{"compound": "ordered Ga0.5Al0.5BN2", "space_group": "P3m1", "method": "PET-MAD-S 1.6 (machine-learned potential)", "GH [GPa]": 140.5, "VRH Young's modulus [GPa]": 357.8, "elastic constant C11 [GPa]": 427.1, "elastic constant C12 [GPa]": 176.7, "elastic constant C13 [GPa]": 119.4, "elastic constant C33 [GPa]": 712.7}
{"compound": "SnPtS2Se2", "space_group": "Pm", "method": "PBE+D3(BJ)", "GH [GPa]": 28.47, "VRH Young's modulus [GPa]": 70.71, "VRH Poisson's ratio": 0.242}
{"compound": "ordered Ga0.2Al0.8As0.8Sb0.2", "space_group": "R3m", "method": "PET-MAD-S 1.6 (machine-learned potential)", "GH [GPa]": 37.49, "VRH Young's modulus [GPa]": 94.14, "elastic constant C11 [GPa]": 120.2, "elastic constant C12 [GPa]": 39.99, "elastic constant C13 [GPa]": 31.52, "elastic constant C33 [GPa]": 131.5}
{"compound": "B1 tantalum monocarbide", "method": "PET-OMat-S (machine-learned potential)", "GH [GPa]": 178.6, "VRH Young's modulus [GPa]": 452.4, "elastic constant C11 [GPa]": 667.0, "elastic constant C12 [GPa]": 151.3, "elastic constant C44 [GPa]": 139.2, "observed": "shear modulus 216 GPa (room-temperature experiment of Brown et al. 1966), Young's modulus 550 GPa, C11 595 GPa (B1, single crystal, ultrasonics), C12 150 GPa (B1, single crystal, neutron data), C44 153 GPa (B1, single crystal, ultrasonics)"}
{"compound": "ordered Cs2Zn0.5Hg0.5Cl4", "space_group": "Pm", "method": "PET-OMat-S (machine-learned potential)", "GH [GPa]": 2.88, "VRH Young's modulus [GPa]": 7.55, "max. Γ phonon freq. (computed cell) [1/cm]": 270.6, "mixing enthalpy with respect to P21 Cs2HgCl4 and P21 Cs2ZnCl4 [meV/atom]": 1.490, "VRH Poisson's ratio": 0.309, "polycrystalline P-wave velocity [km s⁻¹]": 1.779}
{"compound": "LaCu3Ni2", "space_group": "Cmmm", "method": "PET-OMat-S (machine-learned potential)", "GH [GPa]": 47.22, "VRH Young's modulus [GPa]": 124.7, "max. Γ phonon freq. (computed cell) [1/cm]": 273.4, "mixing enthalpy with respect to P6/mmm LaNi5 and P6/mmm LaCu5 [meV/atom]": -30.04, "VRH Poisson's ratio": 0.320, "polycrystalline P-wave velocity [km s⁻¹]": 4.661}
{"compound": "Sc5GaN6", "space_group": "C2/m", "method": "PET-MAD-S 1.6+D3(BJ) (machine-learned potential)", "GH [GPa]": 156.8, "VRH Young's modulus [GPa]": 376.8}
{"compound": "ordered Al0.25Ga0.75As0.75Sb0.25", "space_group": "Pmm2", "method": "GGA-PBEsol", "GH [GPa]": 38.82, "VRH Young's modulus [GPa]": 97.21, "max. Γ phonon freq. (computed cell) [1/cm]": 352.2, "mixing enthalpy with respect to Pmm2 Al4As3Sb and Pmm2 Ga4As3Sb [meV/atom]": -6.170, "VRH Poisson's ratio": 0.252, "Vickers hardness (empirical model) [GPa]": 5.862}
{"compound": "Bi4Se4I3Br", "space_group": "Pm", "method": "PET-OMAD-S (machine-learned potential)", "GH [GPa]": 7.49, "VRH Young's modulus [GPa]": 19.28, "max. Γ phonon freq. (computed cell) [1/cm]": 179.9, "VRH Poisson's ratio": 0.287, "polycrystalline P-wave velocity [km s⁻¹]": 1.881, "isotropic aggregate VS [km s⁻¹]": 1.028}
{"compound": "ordered InSb0.75P0.25", "space_group": "P-43m", "method": "revPBE+D3(BJ)", "remark": "doubtful", "GH [GPa]": 16.49, "VRH Young's modulus [GPa]": 44.34, "max. Γ phonon freq. (computed cell) [1/cm]": 281.9, "VRH Poisson's ratio": 0.345, "Vickers hardness (empirical model) [GPa]": 2.489, "polycrystalline P-wave velocity [km s⁻¹]": 3.567}
{"compound": "ordered Cd0.6Hg0.4S0.2Te0.8", "space_group": "Cm", "method": "PET-MAD-S 1.6 (machine-learned potential)", "GH [GPa]": 12.75, "VRH Young's modulus [GPa]": 34.60, "max. Γ phonon freq. (computed cell) [1/cm]": 253.7, "mixing enthalpy with respect to Imm2 Hg5STe4 and Imm2 Cd5STe4 [meV/atom]": 5.001, "VRH Poisson's ratio": 0.357, "polycrystalline P-wave velocity [km s⁻¹]": 2.989}
{"compound": "zinc-blende indium(III) antimonide", "method": "GGA-PBE", "remark": "doubtful", "GH [GPa]": 13.73, "VRH Young's modulus [GPa]": 36.64, "elastic constant C11 [GPa]": 50.24, "elastic constant C12 [GPa]": 29.96, "elastic constant C44 [GPa]": 16.83, "VRH Poisson's ratio": 0.334, "observed": "shear modulus 22.1 GPa (isotropic average of measured elastic constants), Young's modulus 61.9 GPa (zincblende, isotropic polycrystal average), C11 67.2 GPa (zincblende, 298 K), C12 36.7 GPa (ZnS type, single crystal, adiabatic), C44 30.2 GPa (ZnS type, single crystal, adiabatic), Poisson's ratio 0.298 (isotropic average of measured elastic constants)"}
{"compound": "ordered Hf0.25Zr0.25Ti0.5O2", "space_group": "Pm", "method": "MACE-MPA-0 (machine-learned potential)", "remark": "doubtful", "GH [GPa]": 25.57, "VRH Young's modulus [GPa]": 71.27, "mixing enthalpy with respect to Pmc21 ZrTiO4 and Pmc21 HfTiO4 [meV/atom]": -0.088, "VRH Poisson's ratio": 0.393, "polycrystalline P-wave velocity [km s⁻¹]": 6.417, "isotropic aggregate VS [km s⁻¹]": 2.690}
{"compound": "ordered Cd0.75Hg0.25Te", "space_group": "P-43m", "method": "GGA-PBEsol", "GH [GPa]": 13.86, "VRH Young's modulus [GPa]": 37.42, "mixing enthalpy with respect to F-43m CdTe and F-43m HgTe [meV/atom]": 3.374, "VRH Poisson's ratio": 0.350, "polycrystalline P-wave velocity [km s⁻¹]": 3.076, "isotropic aggregate VS [km s⁻¹]": 1.478}
{"compound": "Ag2CuSn", "space_group": "P2_1/m", "method": "PET-MAD-S 1.6 (machine-learned potential)", "GH [GPa]": 21.54, "VRH Young's modulus [GPa]": 59.73, "VRH Poisson's ratio": 0.386, "polycrystalline P-wave velocity [km s⁻¹]": 3.491, "isotropic aggregate VS [km s⁻¹]": 1.503, "Debye temperature ΘD from the average sound velocity [K]": 195.4}
{"compound": "ordered In0.6Ga0.4As0.2Sb0.8", "space_group": "R3m", "method": "GGA-PBE", "GH [GPa]": 19.69, "VRH Young's modulus [GPa]": 50.95, "elastic constant C11 [GPa]": 68.12, "elastic constant C12 [GPa]": 32.54, "elastic constant C13 [GPa]": 21.91, "elastic constant C33 [GPa]": 81.96}
{"compound": "ordered Sb2Se1.5Te1.5", "space_group": "Pm", "method": "MACE-MPA-0+D3(BJ) (machine-learned potential)", "GH [GPa]": 17.14, "VRH Young's modulus [GPa]": 44.51, "VRH Poisson's ratio": 0.298}
{"compound": "ordered Cd0.625Hg0.375S0.125Se0.125Te0.75", "space_group": "P1", "method": "Stillinger-Weber (force field)", "GH [GPa]": 19.68, "VRH Young's modulus [GPa]": 51.57, "max. Γ phonon freq. (computed cell) [1/cm]": 332.5, "mixing enthalpy with respect to Pmm2 Cd8SSeTe6 and Pmm2 Hg8SSeTe6 [meV/atom]": -3.818, "VRH Poisson's ratio": 0.310, "polycrystalline P-wave velocity [km s⁻¹]": 3.280}
{"compound": "ordered CdS0.25Se0.25Te0.5", "space_group": "R3m", "method": "PET-OMat-S (machine-learned potential)", "GH [GPa]": 14.47, "VRH Young's modulus [GPa]": 38.74, "elastic constant C11 [GPa]": 63.13, "elastic constant C12 [GPa]": 29.77, "elastic constant C13 [GPa]": 26.56, "elastic constant C33 [GPa]": 69.00}
{"compound": "Co2Cu", "space_group": "I4/mmm", "method": "MEAM (force field)", "GH [GPa]": 74.75, "VRH Young's modulus [GPa]": 197.0, "elastic constant C11 [GPa]": 288.9, "elastic constant C12 [GPa]": 101.6, "elastic constant C13 [GPa]": 144.2, "elastic constant C33 [GPa]": 263.2}
{"compound": "ordered Mg3Sb0.5P0.5As", "space_group": "Fmm2", "method": "PET-OMat-S (machine-learned potential)", "GH [GPa]": 26.12, "VRH Young's modulus [GPa]": 65.22, "max. Γ phonon freq. (computed cell) [1/cm]": 336.4, "mixing enthalpy with respect to Pm Mg3PAs and Pm Mg3SbAs [meV/atom]": -3.466, "VRH Poisson's ratio": 0.248, "polycrystalline P-wave velocity [km s⁻¹]": 5.111}
{"compound": "silver gallium ditelluride (AgGaTe2)", "space_group": "I-42d", "method": "PET-OMat-S (machine-learned potential)", "GH [GPa]": 15.80, "VRH Young's modulus [GPa]": 41.86, "elastic constant C11 [GPa]": 54.67, "elastic constant C12 [GPa]": 34.24, "elastic constant C13 [GPa]": 33.16, "elastic constant C33 [GPa]": 49.48}
{"compound": "AgTe2Se", "space_group": "I4/mmm", "method": "MACE-MPA-0 (machine-learned potential)", "GH [GPa]": 19.71, "VRH Young's modulus [GPa]": 52.29, "max. Γ phonon freq. (computed cell) [1/cm]": 107.6, "VRH Poisson's ratio": 0.326, "polycrystalline P-wave velocity [km s⁻¹]": 3.317, "isotropic aggregate VS [km s⁻¹]": 1.684}
{"compound": "CsInI2", "space_group": "P-3m1", "method": "PET-OMAD-S (machine-learned potential)", "GH [GPa]": 4.38, "VRH Young's modulus [GPa]": 11.79, "elastic constant C11 [GPa]": 14.90, "elastic constant C12 [GPa]": 10.71, "elastic constant C13 [GPa]": 11.03, "elastic constant C33 [GPa]": 19.74}